Simulation summary

At the MACE-MPA-0+D3(BJ) (machine-learned potential) level, rhombohedral indium aluminum gallium oxide InAlGa₂O₆ (space group R3, no. 146) shows a C44 of 78.47 GPa, a frequency of the highest optical mode at Γ in the computed cell of 662.9 cm^-1, an energy relative to the composition-weighted average of InGa₃O₆ and InAl₃O₆ in their R3 forms of 0.326 meV per atom, a Poisson's ratio (Voigt–Reuss–Hill average) of 0.307, a longitudinal wave speed c_L in a polycrystal of 7.149 km/s and a shear sound speed (polycrystalline) of 3.775 km/s.
At the MACE-MPA-0 (machine-learned potential) level, tetragonal titanium orthosilicate (space group I4₁md, no. 109) shows a C44 of 156.0 GPa.
According to MACE-MPA-0 (machine-learned potential), tetragonal intermetallic Fe₂CoNi (space group P4/mmm, no. 123) has a C44 of 111.0 GPa.
At the SevenNet-0 (machine-learned potential) level, rhombohedral ordered In₁.₅Al₀.₅O₃ (space group R3, no. 146) shows a C44 of 59.82 GPa, a frequency of the highest optical mode at Γ in the computed cell of 597.0 cm^-1, a Poisson's ratio (Voigt–Reuss–Hill average) of 0.323, a longitudinal wave speed c_L in a polycrystal of 6.167 km/s, a shear sound speed (polycrystalline) of 3.151 km/s and a Θ_D (elastic) of 459.0 K.
At the PET-OMat-S (machine-learned potential) level, Mn2Co3Ni3 (space group P-4m2) shows a C44 of 132.8 GPa.
According to DFT (PBEsol), LuGaO3 (space group R3c) has a C44 of 68.45 GPa and a frequency of the highest optical mode at Γ in the computed cell of 644.4 cm^-1.
At the SevenNet-0 (machine-learned potential) level, PdNiGeSi (space group Pmm2) shows a C44 of 17.28 GPa, a Poisson's ratio (Voigt–Reuss–Hill average) of 0.440, a longitudinal wave speed c_L in a polycrystal of 4.684 km/s, a shear sound speed (polycrystalline) of 1.534 km/s and a Θ_D (elastic) of 216.3 K.
At the EAM (force field) level, rhombohedral intermetallic Al₄NiAg₃ (space group R3̄m, no. 166) (remark: doubtful: it relaxed to a cell whose proportions differ from the given one's by over 8%) shows a C44 of 33.61 GPa, a frequency of the highest optical mode at Γ in the computed cell of 300.5 cm^-1, a Poisson's ratio (Voigt–Reuss–Hill average) of 0.355, a longitudinal wave speed c_L in a polycrystal of 5.237 km/s, a shear sound speed (polycrystalline) of 2.483 km/s and a Θ_D (elastic) of 329.7 K.
At the SevenNet-l3i5 (machine-learned potential) level, tetragonal intermetallic Fe₃Co₂Ni₃ (space group P4̄m2, no. 115) shows a C44 of 136.9 GPa and a Poisson's ratio (Voigt–Reuss–Hill average) of 0.319.
According to r2SCAN meta-GGA, In3P2Sb (space group I-4m2) has a C44 of 36.71 GPa, a Poisson's ratio (Voigt–Reuss–Hill average) of 0.287, a longitudinal wave speed c_L in a polycrystal of 4.360 km/s, a shear sound speed (polycrystalline) of 2.382 km/s and a Θ_D (elastic) of 258.4 K.
At the DFT (PBEsol) level, Al2CTe (space group R3m) shows a C44 of 19.30 GPa.
At the MEAM (force field) level, tetragonal intermetallic MnFe₂Ni (space group P4/mmm, no. 123) shows a C44 of 69.75 GPa, a Poisson's ratio (Voigt–Reuss–Hill average) of 0.356, a longitudinal wave speed c_L in a polycrystal of 5.396 km/s, a shear sound speed (polycrystalline) of 2.549 km/s and a Θ_D (elastic) of 375.0 K.
At the MACE-MPA-0 (machine-learned potential) level, rhombohedral ordered OsGe₀.₂₅Sn₀.₇₅ (space group R3, no. 146) shows a C44 of 68.23 GPa, a frequency of the highest optical mode at Γ in the computed cell of 229.1 cm^-1, a Poisson's ratio (Voigt–Reuss–Hill average) of 0.311, a longitudinal wave speed c_L in a polycrystal of 4.339 km/s, a shear sound speed (polycrystalline) of 2.270 km/s and a Θ_D (elastic) of 295.2 K.
At the PET-OMat-S (machine-learned potential) level, hexagonal nickel indium antimonide Ni₄InSb (space group P6̄m2, no. 187) shows a C44 of 20.08 GPa.
According to MACE-MPA-0 (machine-learned potential), trigonal intermetallic Cd₂Ni₅Zn₅ (space group P3̄m1, no. 164) has a C44 of 39.24 GPa and a frequency of the highest optical mode at Γ in the computed cell of 321.4 cm^-1.
At the GFN1-xTB (tight binding) level, rhombohedral In₇P₅As₂ (space group R3m, no. 160) shows a C44 of 17.49 GPa, a Poisson's ratio (Voigt–Reuss–Hill average) of 0.350 and a Vickers hardness (empirical model) of 3.151 GPa.
According to DFT (PBE), TiCuAl (space group P3m1) (remark: doubtful) has a C44 of 38.49 GPa and a Poisson's ratio (Voigt–Reuss–Hill average) of 0.336.
At the PET-MAD-S 1.6+D3(BJ) (machine-learned potential) level, rhombohedral Ti₂Si₃C₅ (space group R3m, no. 160) shows a C44 of 72.38 GPa and a Poisson's ratio (Voigt–Reuss–Hill average) of 0.259.
According to MACE-MPA-0 (machine-learned potential), NiAgAl2 (space group R-3m) has a C44 of 30.89 GPa, a Poisson's ratio (Voigt–Reuss–Hill average) of 0.340, a longitudinal wave speed c_L in a polycrystal of 4.880 km/s, a shear sound speed (polycrystalline) of 2.403 km/s and a Θ_D (elastic) of 328.4 K.
At the EAM (force field) level, tetragonal intermetallic PdNi₃ (space group P4/mmm, no. 123) shows a C44 of 89.03 GPa and a Poisson's ratio (Voigt–Reuss–Hill average) of 0.328.
At the MACE-MPA-0 (machine-learned potential) level, trigonal Pb₂SnS₂Se (space group P3m1, no. 156) shows a C44 of 26.08 GPa, a Poisson's ratio (Voigt–Reuss–Hill average) of 0.309, a longitudinal wave speed c_L in a polycrystal of 3.218 km/s, a shear sound speed (polycrystalline) of 1.692 km/s and a Θ_D (elastic) of 186.6 K.
According to MACE-MPA-0 (machine-learned potential), rhombohedral titanium iron oxide TiFeO₃ (space group R32, no. 155) has a C44 of 25.62 GPa, a Poisson's ratio (Voigt–Reuss–Hill average) of 0.417, a longitudinal wave speed c_L in a polycrystal of 6.669 km/s, a shear sound speed (polycrystalline) of 2.519 km/s and a Θ_D (elastic) of 382.4 K.
At the DFT (PBEsol) level, cubic intermetallic Be₄TiV (space group F4̄3m, no. 216) shows a C44 of 106.6 GPa and a highest spin moment of any atom of 1.293 μB.
At the PET-OMAD-S (machine-learned potential) level, Hf4NbN5 (space group R-3m) shows a C44 of 204.7 GPa and a Poisson's ratio (Voigt–Reuss–Hill average) of 0.246.
At the rigid-ion Morse (force field) level, MgZnSn2O6 (space group R3) shows a C44 of 47.23 GPa, a frequency of the highest optical mode at Γ in the computed cell of 753.4 cm^-1, a Poisson's ratio (Voigt–Reuss–Hill average) of 0.312, a longitudinal wave speed c_L in a polycrystal of 6.159 km/s, a shear sound speed (polycrystalline) of 3.222 km/s and a Θ_D (elastic) of 477.7 K.
At the SevenNet-l3i5 (machine-learned potential) level, monoclinic ordered AlP₀.₅Sb₀.₅ (space group Cm, no. 8) shows a C44 of 25.84 GPa.
According to MACE-MPA-0 (machine-learned potential), rhombohedral scandium aluminum bismuth oxide Sc₂AlBiO₆ (space group R3, no. 146) has a C44 of 66.74 GPa, a frequency of the highest optical mode at Γ in the computed cell of 644.4 cm^-1, an energy relative to the composition-weighted average of Sc₃BiO₆ and Al₃BiO₆ in their R3 forms of -12.62 meV per atom, a Poisson's ratio (Voigt–Reuss–Hill average) of 0.288, a longitudinal wave speed c_L in a polycrystal of 6.341 km/s and a shear sound speed (polycrystalline) of 3.460 km/s.
Experiment gives CuInSe2 (I-42d) a Poisson's ratio of 0.35 (polycrystal, 295 K, from pulse-echo speeds of sound), a longitudinal speed of sound of 4.143 km/s (polycrystal, 295 K, ultrasonic pulse-echo), a transverse speed of sound of 2.1 km/s (diamond-like, literature experiment) and a Debye temperature of 222 K. At the DFT-LDA level, chalcopyrite CuInSe2 (space group I-42d) shows a C44 of 34.50 GPa, a Poisson's ratio (Voigt–Reuss–Hill average) of 0.341, a longitudinal wave speed c_L in a polycrystal of 4.131 km/s, a shear sound speed (polycrystalline) of 2.030 km/s and a Θ_D (elastic) of 236.5 K.
At the r2SCAN+D3(BJ) level, rhombohedral Hg₂Zn₂Se₂TeS (space group R3m, no. 160) shows a C44 of 16.61 GPa, a frequency of the highest optical mode at Γ in the computed cell of 276.9 cm^-1, a Poisson's ratio (Voigt–Reuss–Hill average) of 0.350, a longitudinal wave speed c_L in a polycrystal of 3.474 km/s, a shear sound speed (polycrystalline) of 1.669 km/s and a Θ_D (elastic) of 188.1 K.
According to GFN1-xTB (tight binding), rhombohedral ordered Sn₀.₅Ge₀.₂Si₀.₃ (space group R3m, no. 160) has a C44 of 15.78 GPa, a Poisson's ratio (Voigt–Reuss–Hill average) of 0.343 and a Vickers hardness (empirical model) of 2.421 GPa.
At the MACE-MPA-0 (machine-learned potential) level, tetragonal Cu₂GaBSe₄ (space group I4̄, no. 82) shows a C44 of 39.06 GPa.
According to MACE-MPA-0 (machine-learned potential), rhombohedral Hf₃Ti₂CN₄ (space group R3m, no. 160) has a C44 of 169.1 GPa and a Poisson's ratio (Voigt–Reuss–Hill average) of 0.248.